Crystal; Space group; Case; Method; Remark; Result; experimental value
ScNbS4; C2/m; -; MS-PBEl; -; conduction-band effective mass 0.44 m₀; -
Sn₃GeSe₄; Cm; external pressure of 1 GPa; PBEsol; -; "maximum first-shell Se–neighbour separation r_max 3.034 angstrom; relative volume variation -5.063 %"; -
TiTa₄; R3̄m; -3.6% equibiaxial strain in (0001), other strain components zero; r2SCAN; without LO-TO splitting; highest optical phonon frequency at Γ 218 1/cm; -
InAl₃N₄; Amm2; [100] axis strained uniaxially by -1.6%; r2SCAN; -; calculated band gap Eg 2.38 eV; -
TiPt₂Se₄Te₂; P3̄m1; -; r2SCAN+rVV10; doubtful: it includes the strain energy of another functional's geometry; E_form -0.69 eV/atom; -
hexagonal perovskite CsVCl₃; -; -; r2SCAN; not the ground state; magnetic moment per atom 0.60 μ_B/atom; -
MgCdHgSe₃; Imm2; -; r2SCAN; without LO-TO splitting; highest optical phonon frequency at Γ 286 1/cm; -
h-BN; -; -; HSE06; -; calculated band gap Eg 5.54 eV; band gap 6.08 eV (hexagonal layered, two-photon excitation spectroscopy)
Ag₂HfCl₆; P3̄1m; -; LDA; -; "elastic stiffness constant C11 51.78 GPa; elastic stiffness constant C12 33.85 GPa; elastic stiffness constant C13 19.70 GPa; elastic stiffness constant C33 47.27 GPa; elastic stiffness constant C44 4.12 GPa"; -
Ti₂WAl; P4/mmm; -; PBEsol; -; "elastic stiffness constant C13 108.0 GPa; elastic stiffness constant C33 219.2 GPa; elastic stiffness constant C44 87.78 GPa; Poisson's ratio (Hill) 0.280; polycrystalline P-wave velocity 5.674 km s⁻¹; aggregate shear-wave velocity VS 3.135 km s⁻¹"; -
K₂HfTeO₆; Fm3̄m; uniaxially strained by +2.4% along [001], zero transverse strain; HSE06+BSE; -; "binding energy of the lowest Q = 0 exciton 0.635 eV; index of refraction n at a wavelength of 589 nm accounting for electron-hole attraction 2.046"; -
BaZrN₂; P4/nmm; -; r2SCAN; doubtful: two programs disagree under PBEsol; volume 18.3 Å^3/atom; -
RbKO₂; C2/c; -; r2SCAN; -; static dielectric constant 6.1; -
SrLi₂SiTe₄; I4̄2m; -; PBEsol+D3(BJ); without LO-TO splitting; highest optical phonon frequency at Γ 365 1/cm; -
AgRh₄Ti₅; P4/mmm; -; PET-OMat-S (machine-learned potential); -; K0 156 GPa; -
α-Cs3Sb2Cl9; P-3m1; -; PBEsol; -; calculated band gap Eg 2.17 eV; optical gap 2.86 eV (295 K, UV-vis absorption)